Computed values

Q: What does HSE06+D3 give for Lu2CAt2 (space group P-3m1, #164)?
A: The calculated direct gap E_g,dir is 1.779 eV.

Q: What does HSE06 give for the (010) surface plane of barium zinc oxide (space group Pna21, #33) (film thickness 11.0 Å)?
A: The calculated direct gap E_g,dir is 3.531 eV.

Q: What does HSE06 give for the (010) surface plane of AgInSTe (space group Cc, #9) (film thickness 8.6 Å)?
A: The calculated direct gap E_g,dir is 2.091 eV.

Task: estimate the sX-LDA result for an atomically thin sheet of In2ZrSe3 (space group P21/m, #11) (1 monolayer).
Answer: calculated direct gap E_g,dir 0.624 eV

Task: estimate the HSE06 result for the (10-11) surface of Y4Zr3O12 (space group R-3) (9.6 Å film).
Answer: calculated direct gap E_g,dir 5.121 eV

Task: estimate the HSEsol+SOC result for the (100) surface plane of ordered Cd0.4Zn0.6S0.6Se0.4 (space group Imm2, #44) (film thickness 7.9 Å).
Answer: calculated direct gap E_g,dir 2.671 eV

Task: estimate the PBEsol result for Cs2TlVSe4 (space group I-42m).
Answer: calculated direct gap E_g,dir 1.617 eV

Q: What does HSE06 give for BaLaCuS3 (space group P21/m, #11)?
A: The calculated direct gap E_g,dir is 1.780 eV.

Q: What does HSEsol give for Ge4SeTe3 (space group P2/c)?
A: The calculated direct gap E_g,dir is 0.755 eV.

Q: What does HISS give for the (010) surface plane of ordered Ga0.6Al0.4P0.8Sb0.2 (space group Imm2, #44) (film thickness 7.9 Å)?
A: The calculated direct gap E_g,dir is 1.821 eV.

Q: What does HSE06 give for LiZrPtGa (space group F-43m, #216)?
A: The calculated direct gap E_g,dir is 2.352 eV and the hole effective mass m_h* harmonically averaged over directions is 0.673 m0.

In experiments on InP0.4As0.6 (alloy, F-43m), the band gap is 0.79 eV (film, 77 K, photoluminescence).
Task: estimate the HSE06 result for ordered InP0.4As0.6 (space group C2, #5).
Answer: calculated direct gap E_g,dir 0.740 eV and hole effective mass m_h* harmonically averaged over directions 0.113 m0

Task: estimate the PBEsol result for the (100) surface plane of BaCaCdPAs (space group Cmc21, #36) (film thickness 6.5 Å).
Answer: calculated direct gap E_g,dir 0.440 eV

Task: estimate the HSE12s result for an atomically thin sheet of ordered SnSe1.5Te0.5 (space group Pmn21, #31) (thickness of 2 layers).
Answer: calculated direct gap E_g,dir 0.490 eV

Q: What does HSE06 give for ReO3-type calcium zirconium hexafluoride?
A: The calculated direct gap E_g,dir is 9.319 eV.

Q: What does r²SCAN+D4 give for the (100) surface of BaSr2O3 (space group Immm) (7.4 Å film)?
A: The calculated direct gap E_g,dir is 2.220 eV.

Task: estimate the PBEsol+D3(BJ) result for Te2As2Se (space group R-3m, #166).
Answer: calculated direct gap E_g,dir 0.470 eV

Q: What does v2-sregTM give for bismuth cobaltate (space group Pnma, #62)?
A: The calculated direct gap E_g,dir is 0.448 eV.

Q: What does HSE06 give for the (100) surface plane of ordered ZnS0.25Te0.75 (space group I-42m, #121) (film thickness 5.9 Å)?
A: The calculated direct gap E_g,dir is 2.191 eV.

Task: estimate the HSE06 result for the (110) surface plane of Sc4TiO4Se4 (space group C2/m, #12) (film thickness 10.1 Å).
Answer: calculated direct gap E_g,dir 1.366 eV

Task: estimate the HISS result for an atomically thin sheet of ScTeI (space group Pmmn, #59) (1 monolayer).
Answer: calculated direct gap E_g,dir 1.925 eV and hole effective mass m_h* harmonically averaged over directions 0.268 m0

Task: estimate the LDA result for Pb4CdSTe4 (space group R-3m, #166).
Answer: calculated direct gap E_g,dir 0.668 eV

Q: What does HSE06 give for CaAgF3 (space group R3c)?
A: The calculated direct gap E_g,dir is 4.431 eV.

Q: What does HSEsol give for a sheet of W2SeTe3 (space group Cm) (1 layer)?
A: The calculated direct gap E_g,dir is 1.584 eV.

Q: What does rVV10 give for ordered MoSSe0.5Te0.5 (space group Pm, #6)?
A: The calculated direct gap E_g,dir is 1.160 eV.

Q: What does HSEsol give for In2SnBr2I2 (space group C2/m, #12)?
A: The calculated direct gap E_g,dir is 1.991 eV and the hole effective mass m_h* harmonically averaged over directions is 0.620 m0.

Task: estimate the HSE06 result for the (110) surface plane of Mg2Si3O8 (space group C2/m, #12) (film thickness 4.7 Å).
Answer: calculated direct gap E_g,dir 6.189 eV

Task: estimate the HSE06 result for an atomically thin sheet of ordered MoSe0.5Te1.5 (space group C2/m, #12) (1 monolayer).
Answer: calculated direct gap E_g,dir 1.588 eV

Task: estimate the HSE12 result for the (100) surface plane of AuSbS2 (space group P-1, #2) (film thickness 10.7 Å).
Answer: calculated direct gap E_g,dir 2.540 eV

Q: What does PBEsol give for the (010) surface plane of NaLi2AsO4 (space group Pmn21, #31) (film thickness 10.4 Å)?
A: The calculated direct gap E_g,dir is 4.002 eV.

Task: estimate the HISS result for the (001) surface of TiSnS4 (space group P21/c) (12.2 Å film).
Answer: calculated direct gap E_g,dir 1.183 eV

Q: What does HSE06 give for the (110) surface plane of Ca2Ti3O8 (space group C2/m, #12) (film thickness 5.2 Å)?
A: The calculated direct gap E_g,dir is 4.618 eV.